Simulation summary

[r2SCAN] SrTiO3 [R3m] (remark: doubtful: it includes the strain energy of another functional's geometry): E − E(P4mm) = -0.24 meV/atom
[LDA] CdZnS2 [P3m1]: orientationally averaged effective hole mass (harmonic average) = 0.435 mₑ
[rSCAN] CsTlCl3 [Fm-3m]: orientationally averaged effective hole mass (harmonic average) = 0.616 mₑ
[vdW-DF] HgSnS2 [P-6m2]: density of states N(E) averaged over approximately EF ± 0.2 eV = 0.143 states/eV per atom
[r2SCAN] Mg6WTeO12 [R-3]: theoretical lowest direct bandgap = 3.930 eV
[PBEsol] PdTe2 [P-3m1], at 2 GPa: volume per atom = 23.7 Å^3/atom [measured: PdTe2 (P-3m1) at ambient pressure: volume 23.90 Å³/atom (113 K, diffraction)]
[AM05] CSi9 [I-4]: theoretical band-gap energy = 0.66 eV
[LDA] Na4MnN2S [P4/mmm], at 6 GPa: density of states N(E) averaged over approximately EF ± 0.2 eV = 0.211 states/eV per atom